Computed values

Within r2SCAN+U, CoFeSc2AlO7 (P63mc) is found to have an E_form of -2.89 eV per atom.
Within r2SCAN, Mn3Ni2Y (P6/mmm) (remark: the magnetic order is undecided) is found to have a largest local moment of 3.72 μ_B, a spontaneous magnetization of 0.41 T, an unsigned degree of spin polarisation at EF of 5 % and an energy by which FM order is favored over the best competing order of -58 meV per magnetic atom.
Ga2La3P (Cmmm) was studied in r2SCAN, where its E_form equals -1.03 eV per atom.
CaCu3Ge4O12 (Im-3) was studied in r2SCAN+U, where its largest local moment equals 0.71 μ_B, its spontaneous magnetization equals 0.19 T and its energy by which FM order is favored over the best competing order equals 1 meV per magnetic atom. As measured, CaCu3Ge4O12 (Im-3) has an ordered moment of 1.1 μB (polycrystal, for Cu, 5 K, SQUID saturation magnetization per Cu).
Within r2SCAN, FeO6RuSr2 (Fm-3m) is found to have an E_form of -2.22 eV per atom.
Within HSE06+D3, arsenic(III) oxide (As2O3) (R3m) is found to have a net magnetization of 0.00 Bohr magnetons per atom.
Within r2SCAN, NiB8 (P-1) is found to have an E_form of 0.01 eV per atom.
Zr4V3CrAs4 (Pm) was studied in r2SCAN, where its net magnetization equals 0.08 Bohr magnetons per atom.
BeCdSe2 (I-42d) was studied in r2SCAN+rVV10, where its calculated Eg equals 2.32 eV.
Ti4Te5 (C2/c) was studied in r2SCAN+rVV10, where its net magnetization equals 0.00 Bohr magnetons per atom.
O5SbY2 (P-1) was studied in r2SCAN+rVV10, where its ρ_calc equals 5.73 g/cm^3, its energy above the lowest-energy combination of other phases equals 73 meV/atom and its atomisation energy per atom equals 6.29 eV per atom.
Zr2IrSn (P21/c) was studied in r2SCAN, where its E_form equals -0.73 eV per atom.